DFT results

Compound; Symmetry; Method; Volume [A^3/atom]; measured
Li2CdSnTe4; I-42m; r2SCAN+rVV10; 32.3; -
orthorhombic VReN3; No. 63; r2SCAN; 9.6; -
monoclinic Nd5NSe4; No. 12; r2SCAN; 24.7; -
orthorhombic NiIrGe2; No. 31; r2SCAN+rVV10; 14.4; -
hexagonal BaZnSi; No. 194; r2SCAN; 26.9; volume = 26.90 Å³/atom (diffraction)
tetragonal BeSiAs2; No. 115; HSE06; 18.8; -
tetragonal YOBr (yttrium oxide bromide); No. 129; PBE0; 22.4; -
trigonal Ti15S28; No. 147; r2SCAN+rVV10; 18.8; -